DFT results

GFN1-xTB (tight binding) predicts that gallium(III) oxide (R3̄) (uniaxial [0001] strain of -2.4%) has a volume per atom of 10.6 A^3/atom. Measurements on unstrained Ga2O3 (C2/m) find a volume of 10.44 Å³/atom (273 K, diffraction).
PBEsol gives PbCa₂F₆ (P3̄m1) a volume per atom of 14.6 A^3/atom.
PBE gives 51R-silicon carbide ((0001) plane strained biaxially by +4.5%) a volume per atom of 11.4 A^3/atom. Measurements on unstrained SiC (51-layer polytype, R3m) find a volume of 10.34 Å³/atom (diffraction).
PBEsol predicts that Sc₂B₃N₅ (C2) has a volume per atom of 8.7 A^3/atom.
PBE predicts that AlSb (Cmcm) has a volume per atom of 24.1 A^3/atom. As measured, AlSb (F-43m) has a volume of 28.86 Å³/atom (diffraction).
PET-OMat-S (machine-learned potential) gives In₄GaPAs₄ (R3m) a volume per atom of 27.8 A^3/atom.
PBE gives BVO₄ (I4̄) (pressure: 6 GPa) a volume per atom of 11.8 A^3/atom.
PBE gives Fe6CoPt (P4/mmm) (-1.2% uniaxial strain along [110]) a volume per atom of 12.3 A^3/atom.